| crystal | space group | system | experiment | functional | remark | result |
|---|---|---|---|---|---|---|
| Ba2AlO4 | I4/mmm | - | - | DFT-r2SCAN | - | c33 154.7 GPa; c44 37.04 GPa; VRH Poisson's ratio 0.308; polycrystalline longitudinal elastic wave velocity vl 5.094 km s⁻¹; transverse sound velocity vt of the polycrystalline aggregate 2.683 km s⁻¹; Debye temperature (elastic) 365.1 K |
| Li2SnF6 (lithium hexafluorostannate) | P-31m | same cell size and shape as Li2PbF6 | - | DFT-PBEsol | - | c33 97.44 GPa; c44 34.58 GPa; VRH Poisson's ratio 0.226; polycrystalline longitudinal elastic wave velocity vl 4.639 km s⁻¹; transverse sound velocity vt of the polycrystalline aggregate 2.760 km s⁻¹; Debye temperature (elastic) 404.5 K |
| SnO2 | I-42d | - | SnO2 (P42/mnm): Poisson's ratio 0.29 (298 K), longitudinal speed of sound 6.91 km/s (polycrystal, ultrasonic); SnO2 (rutile, P42/mnm): transverse speed of sound 3.84 km/s, Debye temperature 563 K | DFT-PBEsol | - | c33 11.25 GPa; c44 3.92 GPa; VRH Poisson's ratio 0.317; polycrystalline longitudinal elastic wave velocity vl 2.248 km s⁻¹; transverse sound velocity vt of the polycrystalline aggregate 1.164 km s⁻¹; Debye temperature (elastic) 138.5 K |
| Cs2MnCl4 (cesium tetrachloromanganate(II)) | I4/mmm | - | ordered moment 4.9 μB (α (low-temperature, K2NiF4 type), for Mn, 4.2 K, neutron diffraction) | DFT-r2SCAN | not the ground state | c33 38.39 GPa; c44 4.10 GPa; highest spin magnetic moment among all atomic sites 4.588 μB; VRH Poisson's ratio 0.323; polycrystalline longitudinal elastic wave velocity vl 3.068 km s⁻¹; transverse sound velocity vt of the polycrystalline aggregate 1.570 km s⁻¹ |
| Ba2CaS3 | P-3m1 | - | - | DFT-PBEsol | - | c33 82.94 GPa; c44 38.36 GPa; VRH Poisson's ratio 0.261; polycrystalline longitudinal elastic wave velocity vl 4.703 km s⁻¹; transverse sound velocity vt of the polycrystalline aggregate 2.673 km s⁻¹; Debye temperature (elastic) 289.9 K |
| AgCu2AsSe4 | I-42m | - | - | DFT-r2SCAN | - | c33 74.18 GPa; c44 26.02 GPa; VRH Poisson's ratio 0.355; polycrystalline longitudinal elastic wave velocity vl 3.970 km s⁻¹; transverse sound velocity vt of the polycrystalline aggregate 1.880 km s⁻¹; Debye temperature (elastic) 222.2 K |
| Ru6CoSi7 | P4/mmm | - | - | DFT-PBEsol | - | c33 514.2 GPa; c44 73.53 GPa; VRH Poisson's ratio 0.326; polycrystalline longitudinal elastic wave velocity vl 6.974 km s⁻¹; transverse sound velocity vt of the polycrystalline aggregate 3.545 km s⁻¹; Debye temperature (elastic) 515.7 K |
| Hf6Sn2As | P-62m | - | - | DFT-r2SCAN | - | c33 162.7 GPa; c44 80.49 GPa; VRH Poisson's ratio 0.296; polycrystalline longitudinal elastic wave velocity vl 4.200 km s⁻¹; transverse sound velocity vt of the polycrystalline aggregate 2.262 km s⁻¹; Debye temperature (elastic) 272.7 K |
| YSc2SnC | P4/mmm | - | - | DFT-r2SCAN | - | c33 212.4 GPa; c44 66.80 GPa; VRH Poisson's ratio 0.186; polycrystalline longitudinal elastic wave velocity vl 6.327 km s⁻¹; transverse sound velocity vt of the polycrystalline aggregate 3.929 km s⁻¹; Debye temperature (elastic) 473.8 K |
| CaNiCoC2 | I-4m2 | - | - | DFT-r2SCAN | - | c33 207.1 GPa; c44 21.10 GPa; VRH Poisson's ratio 0.341; polycrystalline longitudinal elastic wave velocity vl 6.261 km s⁻¹; transverse sound velocity vt of the polycrystalline aggregate 3.076 km s⁻¹; Debye temperature (elastic) 455.9 K |
| 1T-Lu2CCl2 | P-3m1 | - | - | rVV10 | - | c33 50.46 GPa; c44 9.61 GPa; VRH Poisson's ratio 0.260 |
| Cs2NaTa3O9 | P-3m1 | - | - | DFT-PBEsol | - | c33 328.4 GPa; c44 133.9 GPa; VRH Poisson's ratio 0.243; polycrystalline longitudinal elastic wave velocity vl 6.644 km s⁻¹; transverse sound velocity vt of the polycrystalline aggregate 3.869 km s⁻¹; Debye temperature (elastic) 539.5 K |
| CaPb2S3 | P-3m1 | on the lattice of CaSn2S3 | - | DFT-r2SCAN | - | c33 106.0 GPa; c44 56.46 GPa; VRH Poisson's ratio 0.280; polycrystalline longitudinal elastic wave velocity vl 4.403 km s⁻¹; transverse sound velocity vt of the polycrystalline aggregate 2.433 km s⁻¹; Debye temperature (elastic) 278.2 K |
| Sc2OsPd | P4/mmm | same cell size and shape as Sc2OsNi | - | DFT-r2SCAN | - | c33 289.4 GPa; c44 72.10 GPa; VRH Poisson's ratio 0.315; polycrystalline longitudinal elastic wave velocity vl 5.410 km s⁻¹; transverse sound velocity vt of the polycrystalline aggregate 2.809 km s⁻¹; Debye temperature (elastic) 371.0 K |
| MgHfBi | P4/nmm | - | - | DFT-r2SCAN | - | c33 136.6 GPa; c44 31.71 GPa; VRH Poisson's ratio 0.264; polycrystalline longitudinal elastic wave velocity vl 3.589 km s⁻¹; transverse sound velocity vt of the polycrystalline aggregate 2.033 km s⁻¹; Debye temperature (elastic) 234.0 K |
| MgPb3S3Se | R3m | - | - | DFT-PBEsol | - | c33 96.05 GPa; c44 45.60 GPa; median optical excitation energy 3.117 eV; VRH Poisson's ratio 0.288; polycrystalline longitudinal elastic wave velocity vl 3.827 km s⁻¹; transverse sound velocity vt of the polycrystalline aggregate 2.089 km s⁻¹ |
| MoPt4 | R-3m | - | - | DFT-PBEsol | - | c33 474.0 GPa; c44 69.57 GPa; VRH Poisson's ratio 0.367; polycrystalline longitudinal elastic wave velocity vl 4.532 km s⁻¹; transverse sound velocity vt of the polycrystalline aggregate 2.079 km s⁻¹; Debye temperature (elastic) 282.7 K |
| RbRhS2 | R-3m | - | - | DFT-PBEsol | - | c33 93.23 GPa; c44 37.94 GPa; VRH Poisson's ratio 0.270; polycrystalline longitudinal elastic wave velocity vl 4.925 km s⁻¹; transverse sound velocity vt of the polycrystalline aggregate 2.763 km s⁻¹; Debye temperature (elastic) 335.1 K |
| Hf3TaSn2 | P-3m1 | on the lattice of Ti3TaSn2 | - | DFT-PBEsol | - | c33 398.5 GPa; c44 60.43 GPa; VRH Poisson's ratio 0.358; polycrystalline longitudinal elastic wave velocity vl 4.658 km s⁻¹; transverse sound velocity vt of the polycrystalline aggregate 2.188 km s⁻¹; Debye temperature (elastic) 281.5 K |
| SnTe3 | P4/nmm | - | - | DFT-HSE06 | - | c33 49.93 GPa; c44 5.43 GPa; VRH Poisson's ratio 0.356 |
| Al6N5As | R3 | - | - | DFT-PBEsol | - | c33 288.9 GPa; c44 77.37 GPa; VRH Poisson's ratio 0.268; Vickers hardness (empirical model) 13.31 GPa; polycrystalline longitudinal elastic wave velocity vl 8.876 km s⁻¹; transverse sound velocity vt of the polycrystalline aggregate 4.994 km s⁻¹ |
| CsMgIrCl6 | P312 | - | - | DFT-PBEsol | - | c33 26.95 GPa; c44 6.73 GPa; median optical excitation energy 8.663 eV; VRH Poisson's ratio 0.311; polycrystalline longitudinal elastic wave velocity vl 2.980 km s⁻¹; transverse sound velocity vt of the polycrystalline aggregate 1.560 km s⁻¹ |
| Nb6Pt7 | R-3m | - | - | DFT-PBEsol | - | c33 452.1 GPa; c44 43.61 GPa; VRH Poisson's ratio 0.341; polycrystalline longitudinal elastic wave velocity vl 4.997 km s⁻¹; transverse sound velocity vt of the polycrystalline aggregate 2.456 km s⁻¹; Debye temperature (elastic) 323.4 K |
| BiSeBr (bismuth selenobromide) | P6_3mc | - | - | vdW-DF3-opt2 | - | c33 26.81 GPa; c44 10.10 GPa; VRH Poisson's ratio 0.273 |
| TaCo2Al5 | I4/mmm | - | - | DFT-r2SCAN | - | c33 268.4 GPa; c44 124.3 GPa; VRH Poisson's ratio 0.208; polycrystalline longitudinal elastic wave velocity vl 6.900 km s⁻¹; transverse sound velocity vt of the polycrystalline aggregate 4.191 km s⁻¹; Debye temperature (elastic) 579.1 K |
| MnAl6Ge2 | P-62m | same cell size and shape as MnAl6Si2 | - | DFT-PBEsol | - | c33 151.3 GPa; c44 64.03 GPa; VRH Poisson's ratio 0.278; polycrystalline longitudinal elastic wave velocity vl 6.572 km s⁻¹; transverse sound velocity vt of the polycrystalline aggregate 3.644 km s⁻¹; Debye temperature (elastic) 488.6 K |
| Mg3AlB8 | P6/mmm | - | - | SG4 | - | c33 311.9 GPa; c44 64.31 GPa; VRH Poisson's ratio 0.194; polycrystalline longitudinal elastic wave velocity vl 10.89 km s⁻¹; transverse sound velocity vt of the polycrystalline aggregate 6.707 km s⁻¹; Debye temperature (elastic) 1054 K |
| NiAs-type magnesium selenide | - | - | - | DFT-PBEsol | - | c33 142.1 GPa; c44 30.09 GPa; VRH Poisson's ratio 0.270; polycrystalline longitudinal elastic wave velocity vl 5.154 km s⁻¹; transverse sound velocity vt of the polycrystalline aggregate 2.895 km s⁻¹; Debye temperature (elastic) 351.6 K |
| ZrRhAl5 | P4/mmm | - | - | DFT-PBEsol | - | c33 239.8 GPa; c44 73.26 GPa; VRH Poisson's ratio 0.242; polycrystalline longitudinal elastic wave velocity vl 6.890 km s⁻¹; transverse sound velocity vt of the polycrystalline aggregate 4.019 km s⁻¹; Debye temperature (elastic) 519.3 K |
| COSe | R3m | same cell size and shape as COS | - | HSE06+D3 | - | c33 43.35 GPa; c44 2.32 GPa; VRH Poisson's ratio 0.286 |
| Os4Rh5 | I4/mmm | - | - | DFT-r2SCAN | - | c33 542.5 GPa; c44 250.5 GPa; VRH Poisson's ratio 0.246; polycrystalline longitudinal elastic wave velocity vl 5.973 km s⁻¹; transverse sound velocity vt of the polycrystalline aggregate 3.465 km s⁻¹; Debye temperature (elastic) 476.4 K |
| Mg2PdAl | P6_3/mmc | - | - | DFT-r2SCAN | - | c33 121.3 GPa; c44 49.07 GPa; VRH Poisson's ratio 0.258; polycrystalline longitudinal elastic wave velocity vl 5.852 km s⁻¹; transverse sound velocity vt of the polycrystalline aggregate 3.341 km s⁻¹; Debye temperature (elastic) 421.8 K |